O₇Sc₅ (#12) was studied in r2SCAN, at 300 K with vibrations, where its vibrationally corrected r²SCAN volume at 300 K equals 11.06 Å³/atom.

3C-germanium carbide was studied in r2SCAN, at 300 K with vibrations, where its vibrationally corrected r²SCAN volume at 300 K equals 12.01 Å³/atom.

Within r2SCAN+rVV10, at 300 K with vibrations, In₂Tm₁₃ (#12) is found to have a vibrationally corrected r²SCAN volume at 300 K of 28.43 Å³/atom.

Within r2SCAN, at 300 K with vibrations, monoclinic hafnium dioxide is found to have a vibrationally corrected r²SCAN volume at 300 K of 11.64 Å³/atom. When it is measured, the volume is 11.53 Å³/atom (diffraction).